{"formula": "rhombohedral Sb", "sg": "R-3m", "case": "+1% biaxial strain in the (10-10) plane", "expt.": "unstrained Sb (amorphous): band gap = 0.1 eV", "xc": "DFT (PBEsol)", "calculated E_gap [eV]": 0.00}
{"formula": "tetragonal TiTa₂NbGe₄", "sg": "I-4m2", "xc": "DFT (PBEsol)", "remark": "without LO-TO splitting", "top zone-centre optical mode [1/cm]": 278}
{"formula": "frankdicksonite (BaF₂)", "case": "-1% biaxial strain in the (111) plane", "expt.": "unstrained BaF2 (Fm-3m): thermal conductivity = 11.7 W/(m K); unstrained BaF2 (fluorite, Fm-3m): thermal conductivity = 0.12 W/(cm K) (single crystal, 273 K), thermal conductivity = 0.11 W/(cm K) (single crystal, 323 K)", "xc": "PET-OMat-S (machine-learned potential)", "average lattice thermal conductivity at 300 K [W/mK]": 5.817, "300 K lattice thermal conductivity (LTC) transverse to the c axis [W/mK]": 5.939, "c-axis phonon thermal conductivity κ_ph at T = 300 K [W/mK]": 5.573, "Tr(κ_L)/3 at 300 K with zero isotopic mass variance [W/mK]": 5.830}
{"formula": "tetragonal GaBAs₂", "sg": "P-4m2", "case": "+2% biaxial strain in the (001) plane", "xc": "DFT (PBEsol)", "remark": "without LO-TO splitting", "top zone-centre optical mode [1/cm]": 592}
{"formula": "hexagonal BaAu₂", "sg": "P6/mmm", "case": "-1% biaxial strain in the (10-10) plane", "expt.": "unstrained BaAu2 (P6/mmm): a = 4.804, c = 4.119 Å (diffraction)", "xc": "DFT (PBEsol)", "lattice parameter c [Å]": 4.087, "D_calc [g/cc]": 10.92, "mean nearest-neighbor separation [Å]": 2.977, "shortest Au–X distance (X in the first shell) [Å]": 2.758, "maximum first-shell Au–neighbour separation r_max [Å]": 2.761, "out-of-plane strain normal to (10-10) [%]": 1.075}
{"formula": "zinc-blende GaSb", "sg": "F-43m", "case": "-1% biaxial strain in the (001) plane", "expt.": "unstrained GaSb (zincblende, F-43m): band gap = 0.67 eV (300 K)", "xc": "DFT (r2SCAN)", "calculated E_gap [eV]": 0.43}
{"formula": "orthorhombic BaBr₂", "expt.": "density = 4781 kg/m³ (297 K), a = 8.276, b = 4.956, c = 9.919 Å (quoted from Brackett et al., on the paper's own axes)", "xc": "DFT (PBEsol)", "D_calc [g/cc]": 4.995, "mean nearest-neighbor separation [Å]": 3.243, "lattice parameter a [Å]": 8.166, "length of lattice vector b [Å]": 4.910, "lattice parameter c [Å]": 9.853, "average Br-site bond length (first coordination sphere) [Å]": 3.562}
{"formula": "B2 YAu", "sg": "Pm-3m", "xc": "DFT (PBEsol)", "bulk modulus K [GPa]": 96}